First-principles data

1. Ga₄N₂PAs (space group Cm): WC density of states within about 0.2 eV of the Fermi level 0.104 states/eV per atom
2. ErTi₂Ga₄ (space group I4/mmm): DFT-PBEsol lattice constant a 6.677 Å, lattice constant c 5.366 Å, density 7.522 g/cm³, mean distance to the nearest neighbour 2.683 Å, shortest distance from Er to its first shell of neighbours 2.855 Å, longest distance from Er to its first shell of neighbours 2.855 Å; vs measured: a = 6.706, c = 5.47 Å (diffraction), density = 7.32 g/cm³ (YbMo2Al4 type, X-ray density, powder diffraction)
3. AuCu₂Sn₄ (space group R3̄m): DFT-r2SCAN lattice constant a 4.371 Å, lattice constant c 26.96 Å, density 8.921 g/cm³, mean distance to the nearest neighbour 2.718 Å
4. rock-salt SrS (space group Fm3̄m): DFT-r2SCAN hole mass (harmonic mean over directions) 0.559 m_e
5. BaSrRhH₅ (space group Imm2), uniaxial [100] strain of +2.4%: vdW-DF-cx (remark: doubtful) hole mass (harmonic mean over directions) 1.386 m_e
6. Be₂Zn₅S₇ (space group R3m): DFT-HSE06 mean electron mass 0.27 m_e
7. monteponite (CdO), +2.25% strain along the [001] axis, no transverse cell relaxation: HSE03 theoretical band gap 0.54 eV; vs measured: CdO (Fm-3m): optical gap = 2.29 eV (polycrystal, direct, Burstein-shifted, electron concentration 0.9 to 1.6e20 cm-3, photocurrent quantum yield spectra)
8. Hf2TiSiC4 (space group P3m1), P3m1 order with 20% unlike pairs: DFT-PBEsol theoretical band gap 0.74 eV